Computed values

Calculations on InGaSbP (space group I2₁2₁2₁) with PET-MAD-S 1.6 (machine-learned potential) yield an atomic volume of 27 Å^3/atom.
Calculations on Mg₂ZnO₃ (space group Immm) with rigid-ion Morse (force field) yield an atomic volume of 9 Å^3/atom.
Calculations on L10 NiPt (space group P4/mmm) with PBEsol yield an atomic volume of 13 Å^3/atom.
With PET-OMat-S (machine-learned potential), we obtain for ordered Ta₀.₅Nb₀.₅N (space group P6̄m2) an atomic volume of 11 Å^3/atom.
With PET-OMat-S (machine-learned potential), we obtain for InGa₂AlP₄ (space group Cm) an atomic volume of 22 Å^3/atom.
Calculations on HfZr3Pt4Ge4 (space group P-43m) with PBEsol yield an atomic volume of 19 Å^3/atom.
With LDA, we obtain for SnPbSe₂ (space group P4/mmm) an atomic volume of 26 Å^3/atom.
With LDA, we obtain for SiGeO4 (space group P21) an atomic volume of 14 Å^3/atom.
Calculations on GaB₅Sb₃As₃ (space group Cm) with PBE yield an atomic volume of 18 Å^3/atom.
Calculations on KNaIn₂Te₄ (space group I422) with PET-OMAD-S (machine-learned potential) yield an atomic volume of 32 Å^3/atom.
With PBEsol, we obtain for BaZrO₃ (space group I4/mcm) an atomic volume of 15 Å^3/atom. In experiments on BaZrO3 (Pm-3m), the volume is 14.73 Å³/atom (diffraction).
With r2SCAN, we obtain for Li2AgIn2 (space group R3m) an atomic volume of 19 Å^3/atom.
With PBEsol, we obtain for L12 ScAl3 (space group Pm-3m) an atomic volume of 17 Å^3/atom.
Calculations on ordered AlAs₀.₇₅Sb₀.₂₅ (space group Pm) with GFN1-xTB (tight binding) yield an atomic volume of 22 Å^3/atom.
With MACE-MPA-0 (machine-learned potential), we obtain for BaSrAl7Ga (space group Cm) an atomic volume of 23 Å^3/atom.
With PBE, we obtain for BiScSb₂Se₂Te₄ (space group Pm) an atomic volume of 33 Å^3/atom.
Calculations on MnFeNi₂ (space group Pmmm) with PET-OMat-S (machine-learned potential) yield an atomic volume of 12 Å^3/atom.
Calculations on ScIn₃O₆ (space group R3) with r2SCAN yield an atomic volume of 13 Å^3/atom.
With SevenNet-0 (machine-learned potential), we obtain for anatase-type SnO₂ an atomic volume of 14 Å^3/atom. In experiments on SnO2 (P42/mnm), the volume is 11.92 Å³/atom (diffraction).
With PBE, we obtain for ordered In₁.₅Ga₀.₅O₃ (space group R3) an atomic volume of 12 Å^3/atom.
Calculations on PdPtSe2S2 (space group P-1) with LDA (remark: doubtful: it relaxed to a cell whose proportions differ from the given one's by over 8%) yield an atomic volume of 19 Å^3/atom.
Calculations on 3R-WS2 (space group R3m) with PBE+D3(BJ) yield an atomic volume of 17 Å^3/atom. In experiments on it, the volume is 17.74 Å³/atom (diffraction).
Calculations on Sb₂STe₂ (space group R3m) with PBE+D3(BJ) yield an atomic volume of 28 Å^3/atom.
Calculations on LaY (space group P6₃/mmc) with PBE yield an atomic volume of 35 Å^3/atom.
With PBE, we obtain for In₂Ga₃AlAsP₅ (space group P1) an atomic volume of 23 Å^3/atom.
With PBEsol, we obtain for LiC (space group Immm) an atomic volume of 11 Å^3/atom. When it is measured, the volume is 11.99 Å³/atom (diffraction).
Calculations on cuprite (Cu₂O) with optB88-vdW yield an atomic volume of 13 Å^3/atom. Experimentally, Cu2O (Pn-3m) has a volume of 12.97 Å³/atom (diffraction).
Calculations on HfSc₃N₄ (space group Pm3̄m) with PBE yield an atomic volume of 11 Å^3/atom.
With EAM (force field), we obtain for Fe₂CoPd (space group P4/mmm) an atomic volume of 12 Å^3/atom.
With SevenNet-0 (machine-learned potential), we obtain for Ta₂NbC₃ (space group P3̄m1) an atomic volume of 11 Å^3/atom.
With PET-MAD-S 1.6 (machine-learned potential), we obtain for GeSc₂Te₄ (space group I4̄m2) an atomic volume of 30 Å^3/atom.
With PBEsol, we obtain for rock salt TiN (space group Fm3̄m) an atomic volume of 9 Å^3/atom. As measured, it has a volume of 9.49 Å³/atom (diffraction).